crystal & space group & system & functional & remark & result & expt. \\
\hline
NbW2Mo3 & C2/m & -0.8% biaxial strain in the (001) plane & PET-MAD-S 1.6 (machine-learned potential) & - & E(ε) − E(0) 2.262 meV/atom; mean in-plane stress (negative in compression) -2.819 GPa & - \\
Mg$_2$S$_3$SeZn$_2$ & Amm2 & +2% equibiaxial strain in (100) & optB88-vdW & - & reciprocal of the direction-averaged inverse hole effective mass 0.509 m0; E(ε) − E(0) 6.056 meV/atom; mean in-plane stress (negative in compression) 2.107 GPa & - \\
H$_2$KLiS$_2$ & P$\bar{4}$m2 & - & PBE & - & computed lowest direct band-gap energy E$_{dir}$ 3.122 eV & - \\
Mg$_5$O$_6$Zn & P4/mmm & - & PBE+D3 & - & heat of formation -2.7 eV per atom & - \\
Co$_3$NiSi$_8$ & Pm$\bar{3}$m & - & PBEsol & - & density of electronic states g(E) within roughly 0.4 eV on either side of the Fermi level 0.293 states/eV per atom & - \\
ordered Sn$_{0.2}$Si$_{0.8}$C & Cm & [010] axis strained uniaxially by -1% & PBEsol & - & reciprocal of the direction-averaged inverse hole effective mass 0.612 m0; E(ε) − E(0) 1.475 meV/atom; uniaxial tensile stress (negative in compression) -4.133 GPa & - \\
Al4Te2SeS & P3m1 & at 1 GPa & PBE+D3(BJ) & - & unit-cell edge length a 3.835 angstrom; c lattice constant 16.14 angstrom; theoretical density 3.829 g/cm³; avg. NN distance r$_{NN}$ 2.505 angstrom; shortest bond length from Te to its first coordination sphere 2.614 angstrom; largest Te–ligand distance in the first coordination shell 2.614 angstrom & - \\
Rb2NaFeF6 & Fm-3m & - & r2SCAN & - & maximum atom-resolved spin moment 4.235 μ_B & - \\
Fe$_2$MnNi & P2/m & - & r2SCAN & not the ground state & computed bandgap 0.0 eV & - \\
ordered W$_{0.5}$Mo$_{0.5}$Te$_2$ & P$\bar{6}$m2 & pressure: 4.5 GPa & rev-vdW-DF2 & - & unit-cell edge length a 3.481 angstrom; c lattice constant 13.46 angstrom; theoretical density 9.287 g/cm³; avg. NN distance r$_{NN}$ 2.719 angstrom & - \\
CuMnO$_2$ & P4/mmm & pressure: 3 GPa & PBE & - & total magnetic moment per atom 0.0 μB/atom & - \\
C$_2$MnNiO$_6$ & R$\bar{3}$ & - & PET-OMat-S (machine-learned potential) & without LO-TO splitting & ω$_{max}$(Γ) 1391 1/cm & - \\
wurtzite aluminum antimonide & - & - & r2SCAN & without LO-TO splitting & ω$_{max}$(Γ) 325 1/cm & AlSb (F-43m): highest zone-centre phonon = 319 cm⁻¹ (infrared reststrahlen reflectivity) \\
Sr2MgIrO6 & Fm-3m & - & MACE-MPA-0 (machine-learned potential) & - & heat of formation -2.2 eV per atom & - \\
AgLaOSe & P3m1 & - & PBEsol & - & heat of formation -1.7 eV per atom & - \\
GeIrNi$_3$Si$_3$ & Pm & - & SevenNet-l3i5 (machine-learned potential) & - & heat of formation -0.5 eV per atom & - \\
AlN$_3$Sc$_2$ & Immm & - & PBE & without LO-TO splitting & ω$_{max}$(Γ) 611 1/cm & - \\
BN & P-6m2 & +1.5% biaxial strain in the (0001) plane & HSE06@PBE & - & computed lowest direct band-gap energy E$_{dir}$ 5.729 eV & BN (hexagonal (layered), P63/mmc): smallest direct gap = 6.42 eV (film, 300 K, photocurrent excitation spectroscopy) \\
ordered In$_{0.5}$Ga$_{0.5}$Bi & P4/mmm & +4.5% equibiaxial strain in (001) & PBE & - & density of electronic states g(E) within roughly 0.2 eV on either side of the Fermi level 0.552 states/eV per atom; E(ε) − E(0) 14.59 meV/atom; mean in-plane stress (negative in compression) 1.897 GPa & - \\
L12 Ir$_3$Ta & Pm$\bar{3}$m & - & PBE & - & theoretical density 20.82 g/cm³; avg. NN distance r$_{NN}$ 2.775 angstrom; unit-cell edge length a 3.924 angstrom; mean bond length between the Ir site and its 12 nearest neighbours 2.775 angstrom & density = 20.6 g/cm³ (approximate), a = 3.889 Å (diffraction) \\
BHfRu & P$\bar{6}$2m & - & PBEsol & - & density of electronic states g(E) within roughly 0.2 eV on either side of the Fermi level 0.250 states/eV per atom & - \\
AlRe$_2$ & I4/mmm & fixed Au$_2$Al cell & PBEsol & - & density of electronic states g(E) within roughly 0.2 eV on either side of the Fermi level 0.606 states/eV per atom; ⟨v$_F$⟩ 4.798 10⁵ m/s; unscreened plasma energy averaged over polarisation directions 4.981 eV; bare in-plane plasma frequency ω$_p$,ab 4.656 eV; intraband plasma frequency ω$_p$ (E ∥ c) 5.573 eV; product of resistivity and electron mean free path, averaged over directions 10.38 10⁻¹⁶ Ω m² & - \\
NiPt & P2 & -1.6% uniaxial strain along [001] & PBE & - & density of electronic states g(E) within roughly 0.2 eV on either side of the Fermi level 1.555 states/eV per atom; spin polarization near the Fermi level -57.33 %; maximum atom-resolved spin moment 0.804 μ_B; E(ε) − E(0) 2.670 meV/atom; uniaxial tensile stress (negative in compression) -3.970 GPa & unstrained Ni0.5Pt0.5 (alloy, Fm-3m): ordered moment = 0.28 μB (for Ni, magnetic diffuse neutron scattering) \\
inverse spinel magnesium gallate & Imma & - & GLLB-SC & - & computed bandgap 5.1 eV & - \\